First-principles data

We ran HSE06 hybrid DFT on Sn₂Ta₂O₇ in C2/m, #12 (+3% (001) biaxial strain, out-of-plane dimension fixed) and found that its calculated energy gap is 2.98 eV.
When Ta3Ti3WIr5 in Cmm2 is calculated with DFT (PBEsol), the calculated energy gap is 0.00 eV.
When Cs2HI in P4/mbm (+1% biaxial strain in the (001) plane) is calculated with DFT (PBEsol), the calculated energy gap is 2.79 eV.
When SO₂ in Aea2, #41 (at 2 GPa) is calculated with r2SCAN meta-GGA, the calculated energy gap is 2.80 eV.
In the lab, unstrained Bi2Te3 (R-3m) shows a band gap of 0.15 eV (0 K). We ran MVS on Bi₂Te₃ in Fdd2, #43 ((100)-plane biaxial strain: -1%) and found that its calculated energy gap is 0.73 eV.
We ran HSE12 on Sn₂HgZn₂Te₅ in R3m, #160 and found that its calculated energy gap is 0.41 eV.
When CaCoS₂O₈ in C2/m, #12 (parallel spins) is calculated with HSEsol, the calculated energy gap is 4.70 eV.
When Ag₅HF₄ in R3̄m, #166 is calculated with BEEF-vdW, the calculated energy gap is 0.00 eV.
As measured, P (black phosphorus, Cmce) at ambient pressure has a band gap of 0.34 eV (single crystal, literature experiment). When P in Pa3̄, #205 (at 3 GPa) is calculated with HSEsol, the calculated energy gap is 0.00 eV.
When Tl2SnF6 in Fm-3m is calculated with HSE06@PBE, the calculated energy gap is 5.57 eV.
When ordered CrGe₂Se₀.₅Te₂.₅ in C2/m, #12 is calculated with HSE06 hybrid DFT, the calculated energy gap is 0.00 eV.
We ran r2SCANh on MgBeHg₄S₆ in Cm, #8 and found that its calculated energy gap is 1.63 eV.
When Fe₄PtPdNi₂ in Cmmm, #65 (at 10 GPa) is calculated with HSE06 hybrid DFT, the calculated energy gap is 0.00 eV.
We ran HSE06 hybrid DFT on Mg5Zn in Pmma and found that its calculated energy gap is 0.00 eV.
When ZnMn2TiO6 in R3 (+1.5% biaxial strain in the (0001) plane, other dimensions held) is calculated with PBEsol+DMFT, the calculated energy gap is 2.63 eV.
We ran evGW@r2SCAN on spinel CdAl2O4 in Fd-3m (at 4 GPa) and found that its calculated energy gap is 5.82 eV.
We ran LDA+U on ordered MgTe₀.₇₅S₀.₂₅ in Amm2, #38 and found that its calculated energy gap is 1.52 eV.
When CuMnO2 in P-1 (+0.5% uniaxial strain along [100]) is calculated with PBEsol+U, the calculated energy gap is 1.02 eV.
When CTe₂ in Pbcn, #60 ((001)-plane biaxial strain: +0.8%) is calculated with GW (G0W0@r2SCAN), the calculated energy gap is 2.45 eV.
We ran DFT-LDA on C₂H₄N₂S₂ in P2₁/c, #14 (at 3 GPa) and found that its calculated energy gap is 1.97 eV.
We ran DFT (PBEsol) on Fe2CoCuB4 in Imm2 and found that its calculated energy gap is 0.00 eV.
We ran HSE06 hybrid DFT on MgGaF₅ in C2/c, #15 ((100)-plane biaxial strain: -3.6%) and found that its calculated energy gap is 8.10 eV.
We ran DFT-LDA on BaYRe₄P₄ in P4/mmm, #123 (at 3 GPa) and found that its calculated energy gap is 0.00 eV.
We ran DD-r2SCANH on GeCl₂F₂ in Fdd2, #43 and found that its calculated energy gap is 8.88 eV.
When Sr₂Ni₃ in P3̄m1, #164 is calculated with HSE06 hybrid DFT, the calculated energy gap is 0.00 eV.
We ran LAK on NiPt2PdSi4 in Pm and found that its calculated energy gap is 0.00 eV.
We ran HSEsol on Sr₂Ir₄InGe₃ in P4̄m2, #115 and found that its calculated energy gap is 0.00 eV.
We ran DFT (PBEsol) on Mg₂Ni₂Si₃ in C2/m, #12 (at 8 GPa) and found that its calculated energy gap is 0.00 eV.
When CF₄ in Cmc2₁, #36 (at 1 GPa) is calculated with r2SCANh, the calculated energy gap is 11.63 eV.
When WAlO₄ in Cmmm, #65 (+1.5% (001) biaxial strain, out-of-plane dimension fixed) is calculated with r2SCAN-L, the calculated energy gap is 0.00 eV.
When Ba₂BiO₃F in P4/nmm, #129 is calculated with PBE0, the calculated energy gap is 2.58 eV.
We ran DFT-LDA on Nb₂WReTe₈ in Pmm2, #25 and found that its calculated energy gap is 0.00 eV.